formula & symmetry & case & experimental value & method & volume [Å3/atom] \\
\hline
silicon dioxide & #180 & ε_biax = +1.5% in the (11-20) plane & unstrained SiO2 (P6222): volume = 13.23 Å³/atom (diffraction) & PET-OMAD-S (machine-learned potential) & 14.1 \\
ZrSiC2 & #186 & - & - & r²SCAN & 13.4 \\
K5AgSe3 & #189 & ε_biax = +0.75% in the (0001) plane & - & GGA-PBEsol & 36.2 \\
Pd4Ni3Cu6Ga & #146 & - & - & GGA-PBE & 13.0 \\
wolframite-type iron(II) tungstate & - & - & volume = 11.26 Å³/atom (diffraction) & GGA-PBE & 11.3 \\
PbSi5C5Sn & Cm & - & - & GGA-PBEsol & 14.5 \\
Mn6IrPt & #187 & - & - & MACE-MPA-0 (machine-learned potential) & 12.1 \\
Li2PbGeS4 & #82 & ε_biax = -1% in the (001) plane & - & SevenNet-0 (machine-learned potential) & 24.3 \\